Computed values

formula & symmetry & case & lab value & functional & remark & result \\
\hline
HfTi2O6 & C2 & - & - & GGA-PBEsol & - & formation energy -3.1 eV per atom \\
ordered W$_{0.25}$Mo$_{0.75}$Se$_{2}$ & Pmm2 & -3.6% (010) biaxial strain, out-of-plane dimension fixed & - & rev-vdW-DF2 & - & energy relative to the unstrained cell 40.68 meV/atom; mean in-plane stress, positive in tension -9.291 GPa \\
AlGa$_{2}$P$_{3}$ & Cm & - & - & MS2 & doubtful: it includes the strain energy of another functional's geometry & energy relative to the Imm2 order -0.246 meV/atom \\
Sc$_{2}$YN$_{3}$ & P$\bar{3}$m1 & (0001) biaxial strain, ε = +1% & - & LDA & - & density of states within about 0.4 eV of the Fermi level 0.042 states/eV per atom \\
BC2N & P2221 & -0.8% biaxial strain in the (010) plane & - & PET-MAD-S 1.6 (machine-learned potential) & - & volume 6 Å³ per atom \\
tetragonal strontium titanate & I4/mcm & ε_[001] = -1.5%, uniaxial & - & GGA-PBEsol & - & energy relative to the unstrained cell 2.477 meV/atom; uniaxial stress, positive in tension -4.411 GPa \\
B27 iron monoboride & - & - & density = 6.75 g/cm³, a = 5.502, b = 2.948, c = 4.06 Å (300 K, diffraction, on the paper's own axes) & GGA-PBE & doubtful & density 6.760 g/cm³; mean distance to the nearest neighbour 1.993 Å; lattice constant a 4.633 Å; lattice constant b 2.553 Å; lattice constant c 5.537 Å; mean distance from the B site to its 8 nearest neighbours 2.073 Å \\
Hf$_{3}$SSe$_{5}$ & R3 & (0001) biaxial strain, ε = +0.5% & - & SCAN & - & theoretical band gap 0.9 eV \\
PbAs2O2Te2 & R-3m & - & - & r²SCAN+rVV10 & - & volume 21 Å³ per atom \\
CoFeF$_{4}$ & Cmmm & - & - & SevenNet-0 (machine-learned potential) & - & bulk modulus 96 GPa \\
PbSi$_{2}$N$_{4}$ & I$\bar{4}$2d & - & - & LAK & doubtful: it includes the strain energy of another functional's geometry & formation energy -0.4 eV per atom \\
GeSiO$_{3}$ & Pm$\bar{3}$m & - & - & MACE-MPA-0 (machine-learned potential) & - & bulk modulus 246 GPa \\